Computed values

A Br_P center (site 2 of 2) in orthorhombic CdP₂ (site fraction 1/16) was studied in DFT (LDA), where its computed widest gap near the Fermi level equals 1.075 eV and its computed gap between filled and empty levels equals 1.075 eV. Experimentally, undoped CdP2 (P43212) has a band gap of 2.02 eV (single crystal, 293 K).
Within PET-OMat-S (machine-learned potential), SrGeV₂O₈ (C2/m, #12) is found to have a shear modulus (Hill average) of 34.67 GPa, a Young's modulus (Hill average) of 87.36 GPa, a Poisson's ratio (Hill average) of 0.260, a longitudinal speed of sound in a polycrystal of 5.371 km/s, a transverse speed of sound in a polycrystal of 3.059 km/s and an elastic Debye temperature of 414.4 K.
Within DFT (r2SCAN), the (010) surface of V5Si (Cmmm) (6.1 Å film) is found to have a surface energy of 3.2 J/m2.
A (101̄0) slab of RbNiBr₃ (P6₃/mmc, #194) (12.5 Å thick layer) was studied in DFT (PBEsol) (remark: not the ground state), where its ionization energy equals 4.6 eV.
Within DFT (r2SCAN), a (001) slab of Ir₂NiO₆ (P4₂/mnm, #136) (9.2 Å thick layer) is found to have a net moment of 0.2 μB/atom.
Within DFT (PBEsol), a (101̄0) slab of Y₃PdZn₃Ge₂ (P6̄2m, #189) (17.8 Å thick layer) is found to have a density of states within about 0.2 eV of the Fermi level of 0.474 states/eV per atom.
A (110) slab of KHgTlTe (F4̄3m, #216) (11.3 Å thick layer) was studied in vdW-DF-cx (remark: doubtful: it includes the strain energy of another functional's geometry), where its surface energy equals 0.4 J/m2.
An As_O center (site 1 of 4) in TaVO₅ (Pnma, #62) (site fraction 1/20) was studied in r2SCAN+D3(BJ), where its substitution energy equals 6.8 eV.
Within DFT (LDA), a P_S center in SnS (P2₁/m, #11) (site fraction 1/16) (remark: doubtful: it includes the strain energy of another functional's geometry) is found to have a substitution energy of 1.9 eV.
Within hybrid DFT (HSE06), a neutral Nᵢ center in Hf₅CrN₆ (P2/m, #10) (periodic cell with 24 atoms) is found to have a density of states within about 0.4 eV of the Fermi level of 0.204 states/eV per atom, a spin polarisation near the Fermi level of -14.39 % and a net spin moment of the cell of 4.396 μB.
A (100) slab of MgHfBi (P4/nmm, #129) (10.8 Å thick layer) was studied in DFT (PBEsol), where its surface energy equals 1.2 J/m2.
A (100) slab of Cu₈Al₃ (C2/m, #12) (11.9 Å thick layer) was studied in DFT (PBEsol), where its surface energy equals 2.0 J/m2.
Within SevenNet-l3i5 (machine-learned potential), a neutral W_Mo center (next to 4 Mo and 4 W) in ordered W₀.₆₂₅Mo₀.₃₇₅ (Pmm2, #25) (tungsten-rich, 32 atoms/cell) is found to have a defect formation energy of -0.1 eV.
Within hybrid DFT (HSE06), the (10-10) surface of PdNiGe (P-62m) (5.4 Å film) is found to have a work function of 4.5 eV.
A 2D sheet of CdSnSCl₂ (Cmcm, #63) (2-layer-thick film) was studied in DFT (LDA), where its computed band gap equals 2.3 eV. Experiment gives bulk CdSnSCl2 (orthorhombic) a band gap of 2.87 eV.
A Co_Hf center (6-fold site) in Hf₃Ge₂ (P4/mbm, #127) (8.33% Co doping) was studied in DFT (r2SCAN), where its lattice constant a equals 7.134 Å, its lattice constant c equals 3.592 Å, its mean distance from the doped site to its 6 nearest neighbours equals 2.600 Å and its change in volume per atom equals -2.511 %.